Experimentally, PdSe (P42/mbc) has a volume of 19.50 Å³/atom (153 K, diffraction). According to MACE-MPA-0 (machine-learned potential), PdSe (P6<sub>3</sub>/mmc, #194) has a volume per atom of 19.1 Å³/atom.
At the HSE06@PBE level, AlB<sub>5</sub>N<sub>6</sub> (P-62m, #189) (under uniaxial strain of -3% in the [1-100] direction) shows a calculated lowest direct bandgap of 5.259 eV.
According to MACE-MPA-0 (machine-learned potential), MgCdZn<sub>2</sub>S<sub>4</sub> (Cm, #8) has an arithmetic mean of the Voigt and Reuss shear moduli of 23.26 GPa and a VRH Young's modulus of 61.91 GPa.
At the GGA-PBEsol level, RhAl<sub>5</sub> (Amm2, #38) shows a lattice parameter a of 4.432 Å, a lattice parameter b of 2.963 Å, a cell length c of 13.80 Å, a D<sub>calc</sub> of 4.357 g/cm3, an average nearest-neighbor distance of 2.662 Å and a shortest Al–X distance (X in the first shell) of 2.610 Å.